[MACE-MPA-0 (machine-learned potential)] CoNi4Si10 (I4/m), biaxially strained by +2% in the (001) plane: cell volume per atom = 13.5 A^3/atom
[TPSS] Mn2SeTe (P-6m2), +2.4% biaxial strain in the (0001) plane: net spin moment = 0.00 Bohr magnetons per atom
[optB88-vdW] TiTaRu2 (P4/mmm), biaxially strained by -2% in the (110) plane: computed band gap = 0.00 eV
[DFT (PBEsol)] BaSrTi2O6 (P4/mmm), [110]–[001] shear strain: +6.75% (remark: doubtful): orientationally averaged effective hole mass (harmonic average) = 1.141 m0
[DFT (PBE)] ordered Hg0.5Zn0.5S (Cm), biaxially strained by +0.8% in the (001) plane: CBM effective mass = 0.07 m0
[GFN1-xTB (tight binding)] ordered Sn0.4Ge0.6 (R-3m), biaxially strained by +0.8% in the (0001) plane: cell volume per atom = 27.8 A^3/atom
[DFT-LDA] SrTiO3 (Imma), biaxially strained by -0.8% in the (001) plane: cell volume per atom = 11.4 A^3/atom [lab value: unstrained SrTiO3 (Pm-3m): volume 11.91 Å³/atom (diffraction)]
[DFT-LDA] GeSiS2Se2 (C2), C2 ordering, 67% unlike pairs: lattice parameter along the a axis = 7.760 Å, lattice constant b = 9.146 Å, c lattice constant = 5.420 Å, density = 3.873 g/cc, average nearest-neighbour interatomic distance = 2.195 Å
[DFT-LDA] MgCuSe2 (P4mm): cell volume per atom = 21.7 A^3/atom
[r2SCAN meta-GGA] ordered Sn0.1Ge0.8Si0.1 (Cm): computed minimum vertical band gap = 0.354 eV
[PBE+U] BaLa2Ni2O7 (I4/mmm): formation energy per atom = -2.58 eV/atom
[PET-OMat-S (machine-learned potential)] CoVS2Br2, two-dimensional (2D) nanosheet, strained +0.75% along both in-plane axes: elastic strain energy = 0.738 meV per atom, mean in-plane stress (σ_xx + σ_yy)/2 (negative in compression) = 0.595 N/m